Calculated properties

## beta′-AuZn, +1.6% (001) biaxial strain
PBE+SOC results
DOS near E_F (about ±0.2 eV): 0.231 states/eV per atom
average v_F: 14.53 10⁵ m/s

## cubic LaH2, (001) plane strained biaxially by +1%, remaining dimensions unchanged
r²SCAN results
DOS near E_F (about ±0.2 eV): 0.310 states/eV per atom
average v_F: 5.266 10⁵ m/s
free-carrier plasma energy averaged over all directions: 3.917 eV
basal-plane Drude plasma energy ħω_p: 3.896 eV
ħω_p,c: 3.959 eV
direction-averaged resistivity scaling figure of merit (ρ_0λ): 17.59 10⁻¹⁶ Ω m²
experiment: LaH2 (Fm-3m): plasma energy = 3.88 eV (film, ellipsometry)

## α-Sn, +1.5% (001) biaxial strain
LDA (VWN) results
DOS near E_F (about ±0.2 eV): 0.102 states/eV per atom

## TaWMoAs3 (space group P3m1, trigonal), in the TaWMoP3 lattice
r²SCAN results
DOS near E_F (about ±0.2 eV): 0.441 states/eV per atom
free-carrier plasma energy averaged over all directions: 4.591 eV
basal-plane Drude plasma energy ħω_p: 4.196 eV
ħω_p,c: 5.294 eV
direction-averaged resistivity scaling figure of merit (ρ_0λ): 12.93 10⁻¹⁶ Ω m²
(ρλ)_ab: 14.40 10⁻¹⁶ Ω m²

## TaGa3 (space group I4/mmm, tetragonal), +1.2% (001) biaxial strain
GGA-PBE results
DOS near E_F (about ±0.2 eV): 0.238 states/eV per atom
strain energy: 4.335 meV atom⁻¹
mean biaxial stress (tension positive): 3.408 GPa

## Sb2Al2P3As (space group P3m1, trigonal)
DFT-LDA results
DOS near E_F (about ±0.2 eV): 0.371 states/eV per atom

## Ag (space group Fm-3m, cubic), -1% (001) biaxial strain
PBE+D3(BJ) results
DOS near E_F (about ±0.2 eV): 0.263 states/eV per atom
average v_F: 14.21 10⁵ m/s
free-carrier plasma energy averaged over all directions: 9.208 eV
basal-plane Drude plasma energy ħω_p: 9.205 eV
ħω_p,c: 9.212 eV
direction-averaged resistivity scaling figure of merit (ρ_0λ): 8.402 10⁻¹⁶ Ω m²
experiment: unstrained Ag (Fm-3m): plasma energy = 9.2 eV (optical constants), plasma energy = 8.88 eV (Drude fit to reflectance), plasma energy = 9.01 eV

## TaSb2 (space group I4/mcm, tetragonal)
DFT-LDA results
DOS near E_F (about ±0.2 eV): 0.604 states/eV per atom

## TaMo2 (space group I4/mmm, tetragonal)
GGA-PBEsol results
DOS near E_F (about ±0.2 eV): 0.429 states/eV per atom
average v_F: 7.965 10⁵ m/s
G_H: 116.6 GPa
Young's modulus (Voigt–Reuss–Hill average): 304.1 GPa
C11: 456.8 GPa
C12: 160.6 GPa

## TiMo (space group Pm-3m, cubic)
GGA-PBE results
DOS near E_F (about ±0.2 eV): 1.680 states/eV per atom
average v_F: 4.282 10⁵ m/s

## PtTe (space group P63/mmc, hexagonal), in the ZrTe lattice
GGA-PBEsol results
remark: doubtful
DOS near E_F (about ±0.2 eV): 0.754 states/eV per atom
average v_F: 5.102 10⁵ m/s
free-carrier plasma energy averaged over all directions: 6.130 eV
ħω_p,c: 7.067 eV

## TaAl (space group P-3m1, trigonal)
DFT-LDA results
DOS near E_F (about ±0.2 eV): 0.602 states/eV per atom
average v_F: 4.234 10⁵ m/s